We ran DFT-PBEsol on ZnPdTi2 [P4/mmm, no. 123] (-2% biaxial strain in the (001) plane) (remark: without LO-TO splitting) and found that its highest Γ-point phonon frequency is 248 cm⁻¹.
When a sheet of GeTe (-1.5% biaxial strain in its plane) is calculated with SCAN, the valence band maximum below the vacuum level is 3.9 eV.
We ran rev-vdW-DF2 on Sn3Ti2S5Se5 [P3m1, no. 156] and found that its mean atomic volume is 23 Å3/atom.
We ran DFT-PBEsol on Ni5CoFeMn [Pmm2, no. 25] and found that its a-axis lattice constant is 3.474 Å, its b-axis lattice constant is 3.531 Å, its cell length c is 6.972 Å, its ρ_calc is 8.993 g cm⁻³, its mean NN distance is 2.448 Å and its shortest bond length from Fe to its first coordination sphere is 2.419 Å.
When SnK2Te3 [Cmce, no. 64] (-2.25% biaxial strain in the (010) plane) is calculated with PBE+D3, the strain energy is 4.312 meV/atom and the mean in-plane stress (negative in compression) is -0.871 GPa.
We ran DFT-PBEsol on In3ScC3 [P-6m2, no. 187] and found that its E_f is 1.0 eV per atom.
We ran r2SCAN+rVV10 on NiCo2Si6 [P-3m1, no. 164] (-1.5% biaxial strain in the (0001) plane) and found that its calculated E_gap is 0.0 eV.
We ran SevenNet-l3i5 (machine-learned potential) on AlInP2 [P3m1, no. 156] and found that its mean atomic volume is 23 Å3/atom.
In the lab, AgCs2SbCl6 (Fm-3m) shows a volume of 30.32 Å³/atom (213 K, diffraction). We ran LAK on cubic AgCs2SbCl6 and found that its mean atomic volume is 31 Å3/atom.
When ScGaSb2 [P3m1] is calculated with DFT-PBEsol, the harmonic mean of the directional hole effective masses is 0.144 m_0.
Experimentally, unstrained GaSb (cubic, F-43m) has a density of 5.61 g/cm³. We ran DFT-PBEsol on wurtzite GaSb [P63mc, no. 186] (+2.4% uniaxial strain along [11-20]) and found that its a-axis lattice constant is 4.309 Å, its cell length c is 7.072 Å, its ρ_calc is 5.508 g cm⁻³, its mean NN distance is 2.644 Å, its shortest bond length from Sb to its first coordination sphere is 2.644 Å and its distance from antimony to the furthest atom in its first coordination sphere is 2.663 Å.
When WNb [P4/mmm, no. 123] is calculated with AM05, the density of states N(E) averaged over approximately E_F ± 0.2 eV is 0.636 states/eV per atom and the mean Fermi velocity ⟨v_F⟩ is 7.426 10⁵ m/s.
We ran DFT-PBE on Fe4RuPd [Cmme, no. 67] (+2.4% biaxial strain in the (001) plane, other dimensions held) and found that its density of states N(E) averaged over approximately E_F ± 0.4 eV is 0.993 states/eV per atom, its spin polarization P close to the Fermi level is -18.72 %, its highest spin magnetic moment among all atomic sites is 2.811 Bohr magnetons and its mean in-plane stress (negative in compression) is 8.718 GPa.
We ran TPSS on FeRuLa2Si2 [P-4m2, no. 115] (remark: doubtful: it includes the strain energy of another functional's geometry) and found that its E_f is -0.7 eV per atom.
We ran DFT-PBE on SnMgGe2N4 [Cm] (+2.4% biaxial strain in the (001) plane, other dimensions held) (remark: doubtful) and found that its harmonic mean of the directional hole effective masses is 0.915 m_0.
When unstrained MoN (P63mc) is measured, the volume is 10.01 Å³/atom (diffraction). When NiAs-type MoN [P63/mmc] (+2% uniaxial strain along [11-20]) is calculated with DFT-PBEsol, the mean atomic volume is 10 Å3/atom.